Calculated properties

## orthorhombic Ge1 Hf1 Si1 Zr1 [Pmmm, #47]
r2SCAN results
ΔE$_{f}$: -0.53 eV atom⁻¹

## tetragonal Bi1 Nb1 O6 Pb2 [P4/mmm, #123]
r2SCAN results
remark: doubtful: it includes the strain energy of another functional's geometry
ΔE$_{f}$: -1.58 eV atom⁻¹

## monoclinic Ga2 Mg1 S2 Se2 [C2, #5]
PET-OMat-S (machine-learned potential) results
ΔE$_{f}$: -0.84 eV atom⁻¹

## tetragonal Hf2 N1 S1 [P4/mmm, #123]
PBEsol results
ΔE$_{f}$: -1.36 eV atom⁻¹

## SiGe [R3m]
PET-MAD-S 1.6 (machine-learned potential) results
ΔE$_{f}$: 0.01 eV atom⁻¹

## orthorhombic Ge2 Mo1 Si2 Ti3 [Pmm2, #25]
PBEsol results
ΔE$_{f}$: -0.46 eV atom⁻¹

## Zn6S2Se3Te [P3m1]
MACE-MPA-0 (machine-learned potential) results
ΔE$_{f}$: -0.68 eV atom⁻¹

## orthorhombic Co1 Si1 [Pmmn, #59]
PET-OMat-S (machine-learned potential) results
ΔE$_{f}$: -0.42 eV atom⁻¹
measured: Co1 Si1 (P213): formation enthalpy = -94.59 kJ/mol (298 K, Knudsen effusion mass spectrometry)

## trigonal C3 Ge5 [P3m1, #156]
PBE+SOC results
remark: doubtful: it includes the strain energy of another functional's geometry
ΔE$_{f}$: 0.63 eV atom⁻¹

## hexagonal C1 La1 Ni4 [P6/mmm, #191]
PBE results
ΔE$_{f}$: -0.20 eV atom⁻¹

## cubic Al1 Pt1 Zn1 [F$\bar{4}$3m, #216]
MACE-MPA-0 (machine-learned potential) results
ΔE$_{f}$: -0.63 eV atom⁻¹

## orthorhombic O6 Pb2 Sn1 Zr1 [Pmm2, #25]
PBEsol results
remark: doubtful: it includes the strain energy of another functional's geometry
ΔE$_{f}$: -1.97 eV atom⁻¹

## layered perovskite Sr$_{2}$MoO$_{4}$ [I4/mmm, #139]
LDA results
remark: doubtful: it includes the strain energy of another functional's geometry
ΔE$_{f}$: -2.90 eV atom⁻¹

## dolomite-type BaB$_{2}$TiO$_{6}$ [R$\bar{3}$, #148]
PBEsol results
ΔE$_{f}$: -2.86 eV atom⁻¹

## trigonal Al1 Cu3 [P$\bar{3}$m1, #164]
SevenNet-0 (machine-learned potential) results
ΔE$_{f}$: -0.06 eV atom⁻¹
measured: Al1 Cu3 (phase not stated): formation enthalpy = -16.8 kcal/mol (298 K)

## TaMoN2 [P-3m1]
MACE-MPA-0 (machine-learned potential) results
ΔE$_{f}$: -0.66 eV atom⁻¹

## tetragonal Co3 Cu2 Ni3 [P4mm, #99]
LAK results
remark: doubtful: it includes the strain energy of another functional's geometry
ΔE$_{f}$: 0.11 eV atom⁻¹

## KBi2 [Fd-3m]
LDA results
ΔE$_{f}$: -0.34 eV atom⁻¹

## rhombohedral F6 Na1 P1 [R$\bar{3}$, #148]
SevenNet-0 (machine-learned potential) results
ΔE$_{f}$: -2.69 eV atom⁻¹

## NaCl-type ScS
PBEsol results
ΔE$_{f}$: -2.03 eV atom⁻¹
measured: formation enthalpy = -413 kJ/mol, or -2.14 eV/atom (powder, 298 K, mass-loss Knudsen effusion)

## Ru4GeP [P4mm]
rev-vdW-DF2 results
remark: doubtful: it includes the strain energy of another functional's geometry
ΔE$_{f}$: -0.07 eV atom⁻¹

## WCoNi2Si8 [P4mm]
PBE results
ΔE$_{f}$: -0.26 eV atom⁻¹

## orthorhombic Ir1 Si2 Ti1 [Pmn2$_{1}$, #31]
PBEsol results
remark: doubtful: it includes the strain energy of another functional's geometry
ΔE$_{f}$: -0.62 eV atom⁻¹

## orthorhombic Hf1 O8 Ti3 [Cmmm, #65]
PBEsol results
remark: doubtful: it includes the strain energy of another functional's geometry
ΔE$_{f}$: -3.32 eV atom⁻¹